Computed values

| Compound | Space group | Method | Volume [A^3/atom] | observed |
|---|---|---|---|---|
| cubic TiNbRu2 | No. 225 | PBEsol | 14.8 | - |
| tetragonal PdPtBe | No. 123 | r2SCAN | 12.6 | - |
| tetragonal TlAgSe | No. 129 | r²SCAN+rVV10 | 25.0 | TlAgSe (Pnma): volume 25.11 Å³/atom (diffraction) |
| orthorhombic CaTe3 | No. 63 | r²SCAN+rVV10 | 31.3 | - |
| CaZnGaSiP | P3m1 | r2SCAN | 20.0 | - |
| tetragonal MnCoGa2 | No. 139 | r2SCAN | 13.2 | MnCoGa2 (Fm-3m): volume 12.47 Å³/atom (diffraction) |
| Hf2PTe | P63/mmc | r2SCAN | 20.9 | - |
| hexagonal PtAl | No. 194 | r2SCAN | 16.6 | - |
| triclinic La(N3)3 | No. 2 | r2SCAN | 19.7 | - |
| tetragonal IBr5Cl4 | No. 79 | rev-vdW-DF2 | 34.9 | - |
| Li3Ir | Fm-3m | LDA | 12.2 | - |
| tetragonal TlTe | No. 140 | r²SCAN+rVV10 | 32.6 | volume 32.37 Å³/atom (diffraction) |
| orthorhombic ScO(OH)·H2O | No. 31 | r²SCAN+D4 | 10.6 | - |
| monoclinic LiPb2InSe4 | No. 10 | r²SCAN+rVV10 | 24.9 | - |
| orthorhombic Zr3N2 | No. 70 | r2SCAN | 14.6 | - |
| rhombohedral KSrBr3 | No. 148 | r²SCAN+rVV10 | 38.2 | - |
| tetragonal LiPt2Zn | No. 123 | r2SCAN | 13.4 | - |
| tetragonal BaSrSb | No. 139 | r²SCAN+rVV10 | 40.2 | - |
| trigonal LiLaCu2P2 | No. 164 | r2SCAN | 16.2 | - |
| rhombohedral ScAl3C3 | No. 166 | r²SCAN+rVV10 | 11.6 | ScAl3C3 (P63/mmc): volume 11.68 Å³/atom (diffraction) |
| hexagonal SrO | No. 187 | r2SCAN | 16.9 | SrO (Fm-3m): volume 14.99 Å³/atom (diffraction) |
| cubic Sr2SnSe4 | No. 227 | r²SCAN+rVV10 | 31.7 | - |
| cubic BaRh4Sn12 | No. 204 | r2SCAN | 24.9 | - |
| monoclinic SrZn(SCN)4 | No. 5 | r2SCAN | 21.3 | - |